With DFT-PBE, we obtain for the (10-10) surface of CoMn (R-3m) (3.5 Å film) (remark: doubtful) a work function φ of 4.05 eV.
Calculations on a (001) thin film of NbC (niobium monocarbide) (about 11 Å thick, with Hf for the outermost Nb) with rSCAN (remark: doubtful) yield a work function φ of 3.31 eV.
Calculations on Se-site P (PSe) (site 3 of 3) in a sheet of ordered Sb2Se1.5Te1.5 (1 in 6) with DFT-r2SCAN (remark: doubtful) yield a work function φ of 5.13 eV.
With DFT-PBEsol, we obtain for a (11-20) slab of rhombohedral PbSiC2 (R3m, #160) (5.1 Å film) a work function φ of 4.65 eV.
Calculations on a two-dimensional crystal of trigonal VSe2 (vanadium diselenide) (P-3m1, #164) (4 layers) with PBE+D3(BJ) (remark: not the ground state) yield a work function φ of 5.02 eV. In the lab, VSe2 (P-3m1) shows a work function of 5 eV (film, 1 layer, 300 K, synchrotron photoemission).
With DFT-r2SCAN, we obtain for a (11-20) slab of trigonal WSiC2 (P3m1, #156) (9.3 Å film) a work function φ of 4.57 eV.
Calculations on a (110) slab of tetragonal ordered Zr0.5Ti0.5S (P4mm, #99) (7.4 Å film) with DFT-PBEsol yield a work function φ of 3.24 eV.
With DFT-PBE, we obtain for a (010) slab of monoclinic PtPdSi2 (P2_1/m, #11) (7.1 Å film) a work function φ of 4.74 eV.
With DFT-PBEsol, we obtain for a (11-20) slab of hexagonal La2AgCuSi2 (P-6m2, #187) (6.4 Å film) a work function φ of 3.69 eV.
With DFT-PBEsol, we obtain for a (100) slab of monoclinic Os4Cd3Si3 (C2/m, #12) (7.0 Å film) a work function φ of 3.92 eV.
With DFT-PBEsol, we obtain for a (110) slab of tetragonal Ti2AgZn (P4/mmm, #123) (6.0 Å film) a work function φ of 4.15 eV.
Calculations on the (100) surface of TiNbO4 (I-4m2) (3.9 Å film) with DFT-PBE yield a work function φ of 3.92 eV.
Calculations on a two-dimensional crystal of rhombohedral C (carbon) (R-3m, #166) (4 layers) with LAK yield a work function φ of 4.25 eV. As measured, C (graphene, P63/mmc) has a work function of 4.5 eV (monolayer, UPS).
Calculations on a (110) thin film of HgTe (mercuric telluride) (about 14 Å thick, with S for the outermost Te) with DFT-PBE yield a work function φ of 5.25 eV.
Calculations on a (010) slab of orthorhombic WSiGe (Pmmn, #59) (16.1 Å film) with revPBE yield a work function φ of 4.32 eV.
Calculations on the (11-20) surface of LaNi2Si (R-3m) (6.0 Å film) with DFT (LDA) yield a work function φ of 3.85 eV.
Calculations on a (111) film of Au (about 9 Å thick, with Mo for the outermost Au) with revPBE yield a work function φ of 4.94 eV.
Calculations on a sheet of WVS4 (C2/m) (3 layers) with r²SCAN+D3(BJ)-ATM yield a work function φ of 6.02 eV.
With DFT-r2SCAN, we obtain for a (101) slab of tetragonal MnSi2 (manganese disilicide) (I4/mcm, #140) (9.0 Å film) (remark: doubtful) a work function φ of 4.69 eV.
Calculations on a (010) slab of orthorhombic TiSi (titanium monosilicide) (Cmmm, #65) (16.5 Å film) with DFT-PBEsol yield a work function φ of 3.66 eV.
Calculations on a (010) slab of monoclinic NiAgAl2 (C2/m, #12) (4.3 Å film) with vdW-DF yield a work function φ of 4.13 eV.
With WC, we obtain for the (11-20) surface of CSi3 (R3m) (10.0 Å film) a work function φ of 4.64 eV.
Calculations on a (111) slab of AuCu3-type LuPd3 (4.6 Å film) with DFT-PBEsol yield a work function φ of 4.43 eV.
Calculations on a (001) slab of monoclinic FeTi2S4 (C2/m, #12) (10.1 Å film) with vdW-DF-C09 yield a work function φ of 4.98 eV.